| compound | space group | method | enthalpy of formation [eV/atom] | observed |
|---|---|---|---|---|
| BeSiAsP | Cc | r²SCAN+rVV10 | -0.37 | - |
| SrPd4Ag8 | I4/mmm | r²SCAN | -0.18 | - |
| Al6 Ge5 | R3̄c, No. 167 | r²SCANh | 0.04 | - |
| Ba3 In1 O1 | Imma, No. 74 | r²SCAN | -1.40 | - |
| Cd1 Hg2 S3 | Cc, No. 9 | HSE | -0.42 | - |
| neodymium oxychloride (NdOCl) | P4/nmm, No. 129 | HSE | -3.21 | formation enthalpy -1005.8 kJ/mol (tetragonal, 298 K) |
| Al1 Sc1 Y1 | P6₃/mmc, No. 194 | r²SCAN | -0.34 | - |
| La2BiO5 | P21/c | r²SCAN | -2.73 | - |
| Nd1 Ni1 Ru1 | Imma, No. 74 | r²SCAN | -0.24 | - |
| H10 Mg3 Sr2 | C2/m, No. 12 | r²SCAN | -0.44 | - |
| Ge1 Ni2 Zn3 | Fd3̄m, No. 227 | r²SCAN | -0.21 | - |
| Fe8 Tb1 V4 | I4/mmm, No. 139 | r²SCAN | -0.04 | - |
| Fe1 O6 V2 | C2/m, No. 12 | r²SCAN+U | -2.19 | Fe1 O6 V2 (phase not stated): formation enthalpy -1899 kJ/mol, or -2.187 eV/atom (298 K) |
| AgIn3As2Te2 | P-4m2 | HSE | -0.37 | - |
| USi3 | Pm-3m | r²SCAN | -0.31 | formation enthalpy -132.2 kJ/mol (direct-reaction calorimetry) |
| Cu3 Pt2 | R3̄m, No. 166 | r²SCAN | -0.14 | - |